Simulation summary

2H-Au, (11-20) surface, 5.7-Å-thick slab | HSE06 | theoretical bandgap: 0.00 eV; vs experiment: bulk Au (Fm-3m): band gap 0 eV (a metal, no gap)
YSc$_{2}$N (space group R-3m), (11-20) surface, 6.5-Å-thick slab | HSE06 | theoretical bandgap: 0.00 eV
La$_{4}$PSbAs$_{2}$ (space group Cmmm) | BLYP | theoretical bandgap: 0.00 eV
MgHgZn2Te2Se2 (space group C2) | PBE0 | theoretical bandgap: 2.35 eV
MgSc$_{3}$Ir$_{2}$ (space group P4/mmm), (110) surface, 8.8-Å-thick slab | HSE06 | theoretical bandgap: 0.00 eV
TaVGe (space group P4/nmm) | r²SCAN | theoretical bandgap: 0.00 eV
CaLaAuZn (space group F-43m), (110) surface, 10.3-Å-thick slab | HSE06 | theoretical bandgap: 0.00 eV
RuB2, (110) film, about 7 Å thick, with P for the outermost B | r²SCAN | theoretical bandgap: 0.00 eV
LaTaN$_{2}$O (space group Pmc2$_{1}$) | vdW-DF3-opt2 | theoretical bandgap: 1.21 eV; vs experiment: LaTaN2O (phase not stated): optical gap 2.0 eV (powder, diffuse reflectance onset)
MgYAu$_{2}$ (space group P6$_{3}$/mmc), (10-10) surface, 12.0-Å-thick slab | HSE06 | theoretical bandgap: 0.00 eV
ordered W$_{0.5}$Mo$_{0.5}$Ge, (11-20) thin film, roughly 10 Å in thickness, outermost Ge sites occupied by As | HSE06 | theoretical bandgap: 0.00 eV
Ta$_{2}$Mo (space group P-3m1) | r²SCAN | theoretical bandgap: 0.00 eV
FePt$_{4}$Zn (space group P4/mmm) | PBEsol+DMFT | theoretical bandgap: 0.00 eV
Pd$_{4}$CuNiIn$_{6}$ (space group I4/mmm) | HSEsol | theoretical bandgap: 0.00 eV
MnPt$_{2}$Ni$_{9}$, (0001) thin film, slab thickness ca. 12 Å, Miller indices {111} in the underlying cubic lattice, Fe substitution at the outermost Ni positions | HISS | theoretical bandgap: 0.00 eV
Co$_{2}$NiAl$_{3}$ (space group P4/mmm), (101) surface, 10.7-Å-thick slab | HSE06 | theoretical bandgap: 0.00 eV
Sn$_{2}$LaBi$_{3}$Pb$_{2}$O$_{12}$ (space group R3) | r²SCAN | theoretical bandgap: 2.54 eV
Zr3RuRh2 (space group P-3m1), (10-10) surface, 11.9 Å film | LDA | theoretical bandgap: 0.00 eV
BaRh$_{2}$In (space group R-3m), (11-20) surface, 11.5-Å-thick slab | HSE06 | theoretical bandgap: 0.00 eV
ScSiSe3 (space group R-3) | HSE12 | theoretical bandgap: 2.33 eV
Cu$_{3}$Zn (space group Pm-3m), (111) surface, 4.2-Å-thick slab | HSE06 | theoretical bandgap: 0.00 eV
Ba5Se2S2Te (space group Cm) | PBE0 | theoretical bandgap: 3.40 eV
Zn$_{6}$S$_{5}$Se (space group C2), (100) surface, 11.5-Å-thick slab | HSE06 | theoretical bandgap: 3.28 eV
TiAuAl (space group P6$_{3}$/mmc), (11-20) surface, 6.6-Å-thick slab | HSE06 | theoretical bandgap: 0.00 eV
hexagonal YH$_{3}$O$_{3}$, (10-10) surface, 10.8-Å-thick slab | HSE06 | theoretical bandgap: 5.39 eV
MgZn$_{2}$P$_{2}$, (11-20) thin film, around 8 Å in thickness, indices relative to the ordered structure's axes | HSE06 | theoretical bandgap: 1.66 eV
Ti$_{2}$Ni$_{2}$CuAl$_{5}$ (space group P4/mbm), (100) surface, 8.7-Å-thick slab | HSE12 | theoretical bandgap: 0.00 eV
PtIn$_{2}$ (space group I4/mcm), (101) surface, 8.5-Å-thick slab | PBEsol | theoretical bandgap: 0.00 eV
Ca$_{2}$Zn$_{2}$SiGe (space group P-6m2) | MGGAC | theoretical bandgap: 0.00 eV
BaIr2In5 (space group Immm), (100) surface, 8.7 Å film | HSE06 | theoretical bandgap: 0.00 eV
Bi$_{2}$SO$_{6}$ (space group C2/c), (001) surface, 15.6-Å-thick slab | HISS | theoretical bandgap: 5.06 eV
SrNbO$_{3}$ (space group Pnma), (100) surface, 11.3-Å-thick slab | r²SCAN | theoretical bandgap: 0.00 eV